DFT results

Task: estimate the r²SCAN result for Hf4SnC3 [P63/mmc].
Answer: volume 14.9 Å³ per atom

Measurements on Ca3Si2O7 (P21/c) find a volume of 13.51 Å³/atom (diffraction).
Q: What does r²SCAN give for Ca3Si2O7 [P21/c]?
A: The volume is 13.4 Å³ per atom.

Task: estimate the r²SCAN+rVV10 result for SmIrSb [Pnma, No. 62].
Answer: volume 21.7 Å³ per atom

Experiment gives MgS (Fm-3m) a volume of 17.61 Å³/atom (diffraction).
Task: estimate the r²SCAN result for B3 MgS.
Answer: volume 22.6 Å³ per atom

Q: What does r²SCAN give for Na$_{5}$GaGe$_{2}$ [P2$_{1}$/m, No. 11]?
A: The volume is 26.3 Å³ per atom.

Task: estimate the r²SCAN+U result for NiVO$_{4}$ [C2/m, No. 12].
Answer: volume 11.1 Å³ per atom

Q: What does r²SCAN give for TiFeAs [P$\bar{6}$2m, No. 189]?
A: The volume is 13.9 Å³ per atom.

Task: estimate the r²SCAN+rVV10 result for La$_{3}$Co$_{2}$TlSn$_{6}$ [Cmmm, No. 65].
Answer: volume 24.5 Å³ per atom

Task: estimate the r²SCAN result for Na$_{8}$SnO$_{6}$ [P6$_{3}$cm, No. 185].
Answer: volume 15.0 Å³ per atom

As measured, MgO (Fm-3m) has a volume of 9.34 Å³/atom (diffraction).
Task: estimate the r²SCAN result for CsCl-type MgO.
Answer: volume 9.0 Å³ per atom

Task: estimate the r²SCAN+rVV10 result for HgGeS [Pmmn, No. 59].
Answer: volume 23.8 Å³ per atom

Task: estimate the r²SCAN result for Hf$_{4}$GaGe [P4/mcc, No. 124].
Answer: volume 19.4 Å³ per atom

When LaSb (Fm-3m) is measured, the volume is 34.17 Å³/atom (diffraction).
Task: estimate the r²SCAN result for NaCl-type LaSb.
Answer: volume 35.3 Å³ per atom

Task: estimate the GGA-PBEsol result for Mg6GaGe2 [Immm].
Answer: volume 21.8 Å³ per atom

Q: What does r²SCAN+U give for Y$_{2}$VO$_{4}$(AsO$_{4}$) [I$\bar{4}$m2, No. 119]?
A: The volume is 13.2 Å³ per atom.

Task: estimate the r²SCAN result for LiSc$_{3}$Cu$_{8}$ [R3m, No. 160].
Answer: volume 14.3 Å³ per atom